1. Ga5P3Se3 (space group Pmm2): PBEsol formation energy -0.47 eV per atom
2. Zr₃Sb (space group Pm-3m): BEEF-vdW volume 22.2 Å³ per atom
3. TaNb2Hg6In3 (space group Cmmm): HSE06 calculated band gap 0.00 eV
4. Pd₂AuCu₃ (space group P4/mmm): PBEsol formation energy -0.11 eV per atom
5. HfTi₂MoN₄ (space group P3m1): mBEEF formation energy -1.30 eV per atom
6. magnesium cyanamide (space group R-3m), (0001) biaxial strain, ε = -1%: GLLB-SC calculated smallest direct gap 7.199 eV
7. ordered In₀.₅Al₀.₅P₀.₂₅Sb₀.₇₅ (space group R3m): r²SCAN (remark: without LO-TO splitting) highest zone-center phonon 417 cm⁻¹
8. TlSbF6 (space group R-3): PBEsol (remark: doubtful: two programs disagree under PBEsol) calculated smallest direct gap 4.491 eV
9. AlTlBiAsTe₄ (space group P2/m): PET-OMat-S (machine-learned potential) volume 30.9 Å³ per atom
10. BaAl₂AuZn (space group I4mm): rev-vdW-DF2 calculated band gap 0.00 eV
11. Sr₄Po₃S (space group Pm-3m): PBEsol volume 35.9 Å³ per atom
12. Pt₄Sn (space group I4/m): PBEsol formation energy -0.23 eV per atom
13. YAl₂Si₂ (space group C2/m): vdW-DF3-opt2 density of states within about 0.2 eV of the Fermi level 0.579 states/eV per atom
14. ordered In₀.₅GaAl₀.₅O₃ (space group R-3), pressurized to 2.5 GPa: r²SCAN (remark: without LO-TO splitting) highest zone-center phonon 713 cm⁻¹
15. Ca2PtSe (space group P4/mmm): r²SCAN calculated band gap 1.35 eV
16. AuCrSe2 (space group R3m): r²SCAN volume 21.0 Å³ per atom
17. Ga₄NP₂Bi (space group R3m): PBEsol volume 20.2 Å³ per atom
18. Sr3CaH8 (space group I4/mmm): HSE06 (remark: without LO-TO splitting) highest zone-center phonon 1052 cm⁻¹
19. Sr2IrCoSi2 (space group P-4m2): PBEsol (remark: without LO-TO splitting) highest zone-center phonon 416 cm⁻¹
20. RbNa₂BiBr₆ (space group R3): PBEsol+D3(BJ) (remark: doubtful: it includes the strain energy of another functional's geometry) formation energy -1.50 eV per atom
21. CsNa4CuO2Se (space group P4/mmm): r2SCAN+D3(BJ) (remark: doubtful) hole mass (harmonic mean over directions) 0.715 m_e
22. MnSnF₆ (space group P-1): vdW-DF2 largest spin moment on one atom 4.495 μB
23. Mg3BN3 (space group P63/mmc): PBEsol (remark: without LO-TO splitting) highest zone-center phonon 1811 cm⁻¹
24. ordered HfGe₀.₂₅Sn₀.₇₅ (space group P-43m): PET-OMat-S (machine-learned potential) lowest optical phonon at the zone centre (negative if imaginary) -29.67 cm⁻¹
25. RhPt₃ (space group P4/mmm): r²SCAN mean Fermi velocity 3.257 10⁵ m/s, shear modulus (Hill average) 75.42 GPa, Young's modulus (Hill average) 207.3 GPa, elastic constant C11 379.4 GPa, elastic constant C12 212.6 GPa, elastic constant C13 234.2 GPa; vs measured: RhPt3 (alloy, Fm-3m): Young's modulus 201.3 GPa (compiled from Darling)
26. Ru2Al3 (space group I4/mmm): HSE06 density of states within about 0.2 eV of the Fermi level 0.183 states/eV per atom
27. BaAu₂Sn₂ (space group I4/mmm): PET-OMAD-S (machine-learned potential) (remark: without LO-TO splitting) highest zone-center phonon 143 cm⁻¹
28. LiLu₂RuO₆ (space group P2₁/c), uniaxially strained by -0.8% along [010]: PBEsol+DMFT largest lasting moment of a d shell in the paramagnet 2.328 μB, largest instantaneous moment of a d shell 2.647 μB
29. Ga₂B₄As₃Bi₃ (space group P3m1): r²SCAN formation energy 0.29 eV per atom
30. Sr₃STe₂ (space group I4/mmm): PBEsol on HSE06 bands + spin-orbit coupling electron mobility at 300 K (mean over directions) 50.56 cm²/(V s), electron mobility at 300 K (in the basal plane) 58.16 cm²/(V s), electron mobility at 300 K (along c) 35.35 cm²/(V s), hole mobility at 300 K (mean over directions) 46.55 cm²/(V s), hole mobility at 300 K (in the basal plane) 58.87 cm²/(V s), hole mobility at 300 K (along c) 21.91 cm²/(V s)
31. InAl (space group Cmcm): PBEsol bulk modulus 53 GPa
32. chromium diselenide (space group Pa-3), at the lattice parameters of CrS₂: r²SCAN (remark: without LO-TO splitting) highest zone-center phonon 349 cm⁻¹